Simulation summary

zinc monoxide
functional: PBE+D3
calculated band gap: 0.9 eV
experiment: band gap 3.3 eV (adamantine, 300 K)

CoNi2Si6 (space group Immm)
functional: GFN1-xTB (tight binding)
volume: 14 A^3/atom

hexagonal iron monogermanide
functional: PBEsol
electronic density of states near the Fermi level (within about 0.2 eV): 0.768 states/eV per atom
spin polarisation near the Fermi level: -56.51 %
highest spin moment of any atom: 1.347 Bohr magnetons
experiment: ordered moment 1.67 μB (hexagonal, for Fe, 4.2 K)

CsH2PO4 (space group P21/m), -4.5% uniaxial strain along [001]
functional: r²SCAN
remark: doubtful: two programs disagree under PBEsol; without LO-TO splitting
top zone-centre optical mode: 2948 1/cm
experiment: unstrained CsH2PO4 (P21): highest zone-centre phonon 2680 cm⁻¹ (80 K, Raman)